Simulation summary

When WO3 (P21/c) is measured, the formation enthalpy is -201.45 kcal/mol (298 K, yellow form).
Task: estimate the RPBE result for tungstia in No. 113 (remark: doubtful: it includes the strain energy of another functional's geometry).
Answer: enthalpy of formation -2.02 eV atom⁻¹

Q: What does LAK give for magnesium monosulfide in No. 129 (at 2 GPa)?
A: The calculated band gap is 2.86 eV.

Experimentally, CaCO3 (R-3c) has a volume of 12.24 Å³/atom (diffraction).
Task: estimate the WC result for calcite (calcium carbonate).
Answer: V/N 12.2 Å^3/atom

Q: What does PBE+D3(BJ) give for W2Mo2S7Se in Cm (+1.2% biaxial strain in the (100) plane) (remark: doubtful)?
A: The CBM effective mass is 0.60 m_0.

Q: What does LDA give for Ge₂SiC in No. 8 (remark: doubtful: the k-mesh, or the interpolation on it, may be too coarse)?
A: The D(E) averaged from about 0.2 eV below to about 0.2 eV above E_F is 0.327 states/eV per atom.

In the lab, unstrained GaN (cubic, F-43m) shows a = 4.52 Å (300 K). In the lab, unstrained GaN (zincblende, F-43m) shows a density of 6.095 g/cm³.
Task: estimate the PBE result for zinc-blende GaN in F-43m (+0.75% uniaxial strain along [111]).
Answer: unit cell dimension a 4.557 Å, calculated density 5.878 g/cm³, average nearest-neighbour interatomic distance 1.971 Å, shortest bond length from Ga to its first coordination sphere 1.971 Å, first-shell Ga bond distance (max.) 1.979 Å and mean lateral strain ε_lat -0.124 %

Q: What does PBEsol give for Cd₄As₂S in No. 156?
A: The unit cell dimension a is 4.453 Å, the lattice parameter c is 11.66 Å, the calculated density is 5.237 g/cm³, the average nearest-neighbour interatomic distance is 2.519 Å, the shortest bond length from As to its first coordination sphere is 2.466 Å and the first-shell As bond distance (max.) is 2.902 Å.

Q: What does r2SCAN give for Ge₃SiO₈ in No. 65 (+0.5% biaxial strain in the (001) plane)?
A: The directional harmonic mean hole mass ⟨1/m_h*⟩⁻¹ is 1.304 m_0, the energy relative to the unstrained structure is 0.472 meV per atom and the direction-averaged in-plane stress σ_ip (positive for tension) is 2.165 GPa.